Simulation summary

orthorhombic SnSi5Ge10 [Imm2, No. 44] was studied in PET-OMat-S (machine-learned potential), where its Voigt–Reuss–Hill shear modulus equals 44.83 GPa, its modulus of elasticity (Hill average) equals 108.3 GPa, its highest Γ-point phonon frequency of the simulation cell equals 418.6 cm-1 and its enthalpy of mixing ΔH_mix from the Amm2 end members Sn3Ge5 and Si3Ge5 equals 19.21 meV per atom. Within DFT-PBE, GaAlAsSb [P3m1] (remark: doubtful) is found to have a Voigt–Reuss–Hill shear modulus of 27.15 GPa, a modulus of elasticity (Hill average) of 69.79 GPa, an elastic constant C11 of 89.17 GPa, an elastic constant C12 of 46.51 GPa, an elastic constant C13 of 24.32 GPa and an elastic constant C33 of 118.8 GPa. monoclinic Si8GeC7 [Pm, No. 6] was studied in PET-MAD-S 1.6 (machine-learned potential), where its Voigt–Reuss–Hill shear modulus equals 110.9 GPa, its modulus of elasticity (Hill average) equals 272.2 GPa and its highest Γ-point phonon frequency of the simulation cell equals 924.3 cm-1. orthorhombic CdZn3S2Se2 [Fmm2, No. 42] was studied in Stillinger-Weber (force field), where its Voigt–Reuss–Hill shear modulus equals 35.86 GPa, its modulus of elasticity (Hill average) equals 93.11 GPa, its highest Γ-point phonon frequency of the simulation cell equals 435.6 cm-1 and its enthalpy of mixing ΔH_mix from the P-4m2 end members Cd2SSe and Zn2SSe equals 8.280 meV per atom. Within MACE-MPA-0 (machine-learned potential), TiIrO3 [R3c] is found to have a Voigt–Reuss–Hill shear modulus of 61.62 GPa, a modulus of elasticity (Hill average) of 171.5 GPa, an elastic constant C11 of 341.2 GPa, an elastic constant C12 of 188.2 GPa, an elastic constant C13 of 239.4 GPa and an elastic constant C33 of 395.5 GPa. Within PET-OMat-S (machine-learned potential), trigonal Al2Nb3Ti3C4 [P-3m1, No. 164] is found to have a Voigt–Reuss–Hill shear modulus of 120.0 GPa, a modulus of elasticity (Hill average) of 291.6 GPa, an elastic constant C11 of 330.4 GPa, an elastic constant C12 of 89.80 GPa, an elastic constant C13 of 97.86 GPa and an elastic constant C33 of 304.3 GPa. Within PET-OMat-S (machine-learned potential), monoclinic VTaTi2Ge2Si6 [C2, No. 5] is found to have a Voigt–Reuss–Hill shear modulus of 109.0 GPa, a modulus of elasticity (Hill average) of 263.5 GPa, a highest Γ-point phonon frequency of the simulation cell of 409.6 cm-1 and an enthalpy of mixing ΔH_mix from the C2 end members TiVGeSi3 and TiTaGeSi3 of 0.926 meV per atom. Within MACE-MPA-0 (machine-learned potential), cubic tantalum (Ta) [Im-3m, No. 229] is found to have a Voigt–Reuss–Hill shear modulus of 34.27 GPa, a modulus of elasticity (Hill average) of 97.33 GPa, an elastic constant C11 of 240.6 GPa, an elastic constant C12 of 184.0 GPa, an elastic constant C44 of 38.95 GPa and a polycrystalline Poisson's ratio ν (Hill average) of 0.420. As measured, it has a shear modulus of 70 GPa, a Young's modulus of 186 GPa (bulk), a C11 of 267 GPa (bcc, single crystal, 298 K), a C12 of 161 GPa (single crystal, 300 K), a C44 of 82.5 GPa (at 25 °C, by ultrasonic pulse superposition, on a single crystal) and a Poisson's ratio of 0.35 (bcc, soft annealed).